DFT results

DFT (PBEsol) predicts that ordered In1.5Al0.5O3 (R-3) (R3 configuration, 12% heteroatomic pairs) has an average volume per atom of 12 Å³/atom.
rev-vdW-DF2 predicts that PtZnO2 (P4/nmm) ((001) biaxial strain, ε = -1.5%) has an average volume per atom of 12 Å³/atom.
DFT (PBEsol) predicts that Gd2GaAlO6 (R3) has an average volume per atom of 12 Å³/atom.
PBE+D3(BJ) predicts that MgZnGe2O6 (R3) (-2.4% uniaxial strain parallel to [11-20]) has an average volume per atom of 10 Å³/atom.
rVV10 predicts that HfSiGe2 (P-4m2) has an average volume per atom of 26 Å³/atom.
PBE+D3(BJ) predicts that Al2NP (P-6m2) has an average volume per atom of 16 Å³/atom.
r2SCAN meta-GGA gives RbKAu2 (Fm-3m) an average volume per atom of 32 Å³/atom.
PET-OMat-S (machine-learned potential) gives RuRhCo2 (Cmmm) ((001) biaxial strain, ε = +0.8%) an average volume per atom of 12 Å³/atom.
SevenNet-l3i5 (machine-learned potential) predicts that HfAu2 (I4/mmm) has an average volume per atom of 19 Å³/atom.
SevenNet-l3i5 (machine-learned potential) gives Ba2SnPbO6 (P4/mmm) an average volume per atom of 16 Å³/atom.
DFT (PBEsol) gives 8H-SiC (P63mc) ((10-10) biaxial strain, ε = +1.6%) an average volume per atom of 11 Å³/atom. Experimentally, unstrained SiC (8-layer polytype, P63mc) has a volume of 10.34 Å³/atom (diffraction).
DFT (PBE) gives ordered Zr0.25Ti0.75O2 (P-4m2) an average volume per atom of 12 Å³/atom.
PET-OMAD-S (machine-learned potential) gives rock-salt InN an average volume per atom of 13 Å³/atom. Experiment gives InN (P63mc) a volume of 15.39 Å³/atom (diffraction).
DFT (PBE) predicts that B2 BeNi has an average volume per atom of 9 Å³/atom.
PET-MAD-S 1.6 (machine-learned potential) predicts that AuGaTe2 (C2/m) (remark: doubtful: it relaxed to a cell whose proportions differ from the given one's by over 8%) has an average volume per atom of 26 Å³/atom.
SevenNet-0+D3(BJ) (machine-learned potential) gives Ta2SbVO10 (Pm) (P = 5 GPa) an average volume per atom of 12 Å³/atom.